Calculated properties

Compound & Space group & System & Functional & Remark & Result & expt. \\
\hline
Ba3Y2O5F2 & I4/mmm & in the unit cell of Ba3In2O5F2 & GGA-PBEsol & - & hole conductivity effective mass (directional harmonic mean) 1.200 m_0 & - \\
YLu2ScO6 & R3 & - & r2SCAN meta-GGA & - & lattice parameter along the a axis 5.652 Å; unit-cell edge length c 15.46 Å; density ρ 6.751 g/cm3; average nearest-neighbor distance ⟨d_NN⟩ 2.152 Å; shortest Y–X distance (X in the first shell) 2.188 Å; d_max from Y to its first coordination shell 2.424 Å & - \\
wurtzite ZnTe & - & +2.4% biaxial strain in (0001), no Poisson relaxation & GGA-PBE & without LO-TO splitting & maximum zone-center phonon frequency (no LO-TO splitting) 160 cm-1 & unstrained ZnTe (zinc blende, F-43m): highest zone-centre phonon = 177 cm⁻¹ (single crystal, 300 K, off-resonance Raman) \\
cubic ZrO2 & - & - & GGA-PBEsol & - & lowest zone-centre optic mode frequency (negative when imaginary) 246.5 cm-1; average high-frequency dielectric constant 5.848; isotropically averaged refractive index n(λ → ∞) 2.418; birefringence (n_e − n_o) 0.000 & electronic permittivity = 4.8 (cubic), refractive index = 2.15 (cubic, gemstone cubic zirconia); ZrO2 (baddeleyite, P21/c): size of the birefringence = 0.07 (greatest minus least index) \\
CuIn & R-3m & on the lattice of AuIn & r²SCAN+rVV10 & doubtful: it relaxed to a cell whose proportions differ from the given one's by over 8% & calculated band gap 0.00 eV & - \\
Al2MnNi & P4/mmm & - & GGA-PBE & - & lattice parameter along the a axis 2.801 Å; unit-cell edge length c 6.419 Å; density ρ 5.525 g/cm3; average nearest-neighbor distance ⟨d_NN⟩ 2.526 Å; shortest Mn–X distance (X in the first shell) 2.598 Å; d_max from Mn to its first coordination shell 2.801 Å & - \\
SnSi7 & Pm & ε_biax = +0.75% in the (100) plane & GGA-PBE & - & calculated band gap 0.00 eV & - \\
ZnAl2SnO6 & P-3m1 & -1% biaxial strain in the (0001) plane & PBE+D3(BJ) & without LO-TO splitting & maximum zone-center phonon frequency (no LO-TO splitting) 868 cm-1 & - \\
Sc3Ga2N5 & R-3m & - & GGA-PBE & - & electron band mass 0.32 m_0 & - \\
MnFePt2 & P4/mmm & on the lattice of MnFeNi2 & SCAN & - & magnetic moment 1.84 Bohr magnetons per atom & - \\
ZrTa3Si4 & Pmm2 & at 3 GPa & GGA-PBEsol & doubtful: the cell's symmetry or starting geometry may have kept it from a lower structure & d_max from Ta to its first coordination shell 2.947 Å; volume change -1.840 % & - \\
Cd2BiTaO6 & R-3 & - & MACE-MPA-0 (machine-learned potential) & - & ΔH_f -1.87 eV atom⁻¹ & - \\
ZrMoS5 & Pm & - & GFN1-xTB (tight binding) & - & atomic volume 25.2 Å3/atom & - \\
TiSnS4 & P-3m1 & ε_biax = -0.8% in the (0001) plane & SevenNet-0+D3(BJ) (machine-learned potential) & - & atomic volume 20.0 Å3/atom & - \\
Sc3GaAs4 & P3m1 & in the unit cell of In3GaAs4 & GGA-PBEsol & - & bulk elastic modulus 56 GPa & - \\
MgCoO2 & Pmn2_1 & - & rigid-ion Morse (force field) & not the ground state & atomic volume 12.6 Å3/atom & - \\